Simulation summary

Q: What does PBE0@PBE give for wurtzite TeZn (-1.5% biaxial strain in the (0001) plane)?
A: The calculated lowest direct band-gap energy E$_{dir}$ is 2.993 eV.
In the lab, TeZn (P63mc) shows a band gap of 2.3 eV (nanostructure, micro-photoluminescence of single nanowires at room temperature).

Task: estimate the DFT (r2SCAN) result for GeO$_{6}$Si$_{2}$ (space group C2).
Answer: calculated lowest direct band-gap energy E$_{dir}$ 5.669 eV

Task: estimate the HSE06@PBE result for In$_2$GaAlS$_6$ (indium gallium aluminum sulfide) (space group P$\bar{6}$m2, No. 187) (under 1 GPa).
Answer: calculated lowest direct band-gap energy E$_{dir}$ 1.363 eV

Task: estimate the PBE+D3(BJ) result for PbS$_{4}$Si (space group I$\bar{4}$).
Answer: calculated lowest direct band-gap energy E$_{dir}$ 1.007 eV

Task: estimate the HSE06@PBE result for chalcopyrite As$_{2}$GeMg.
Answer: calculated lowest direct band-gap energy E$_{dir}$ 1.420 eV

Q: What does PBE0 give for KO$_{3}$Ta (space group Pm$\bar{3}$m) (-2% biaxial strain in the (001) plane)?
A: The calculated lowest direct band-gap energy E$_{dir}$ is 4.877 eV.
In the lab, unstrained KO3Ta (Pm-3m) shows a smallest direct gap of 4.15 eV (295 K, spectroscopic ellipsometry).

Task: estimate the PBEsol0 result for AlInO$_{3}$ (space group P6$_{3}$/mmc) (+1% uniaxial strain along [0001], other dimensions held).
Answer: calculated lowest direct band-gap energy E$_{dir}$ 4.888 eV

Q: What does HSE06@PBE give for Al$_{2}$AsInSb$_{2}$ (space group Cm) (on the lattice of GaAl2AsSb2)?
A: The calculated lowest direct band-gap energy E$_{dir}$ is 1.359 eV.

Task: estimate the DFT (PBEsol) result for Ba$_{4}$Hf$_{2}$O$_{12}$TiZr (space group I4mm).
Answer: calculated lowest direct band-gap energy E$_{dir}$ 2.635 eV

Task: estimate the DFT (PBEsol) result for orthorhombic tridymite (O$_{2}$Si) (space group C222$_{1}$) (+1% uniaxial strain along [100]).
Answer: calculated lowest direct band-gap energy E$_{dir}$ 5.516 eV
Measurements on unstrained O2Si (P42/mnm) find an optical gap of 8.75 eV (single crystal, 290 K, optical absorption threshold).

Task: estimate the HSE06@PBE result for PtS$_{6}$Sn$_{2}$ (space group P$\bar{3}$m1).
Answer: calculated lowest direct band-gap energy E$_{dir}$ 2.183 eV

Task: estimate the hybrid DFT (HSE06) result for B20 GeRu (remark: doubtful: the step to a band edge, which was taken from another method's bands, may not hold here).
Answer: calculated lowest direct band-gap energy E$_{dir}$ 0.686 eV
Measurements on it find a band gap of 0.15 eV (B20 cubic, ceramic, electrical resistivity).

Q: What does DFT (r2SCAN) give for ordered Al$_{0.5}$In$_{0.5}$N (space group P$\bar{6}$m2)?
A: The calculated lowest direct band-gap energy E$_{dir}$ is 0.298 eV.
Experimentally, Al0.5In0.5N (alloy, wurtzite, P63mc) has an optical gap of 2.56 eV (film, sputtered on sapphire, degenerate n-type 10^20-10^21 cm-3, Burstein-Moss shifted).

Q: What does rev-vdW-DF2 give for CrHg$_{2}$O$_{4}$ (space group C2/c)?
A: The calculated lowest direct band-gap energy E$_{dir}$ is 1.208 eV.

Q: What does hybrid DFT (HSE06) give for alpha-cristobalite GeO2 (space group P41212) (-2.4% biaxial strain in the (001) plane, other dimensions held)?
A: The calculated lowest direct band-gap energy E$_{dir}$ is 4.978 eV.
When unstrained GeO2 (rutile, P42/mnm) is measured, the band gap is 4.68 eV (10 K, optical absorption).

Q: What does WC give for Cd$_{2}$S$_{2}$SeZn (space group I$\bar{4}$m2) (-0.5% biaxial strain in the (001) plane)?
A: The calculated lowest direct band-gap energy E$_{dir}$ is 0.902 eV.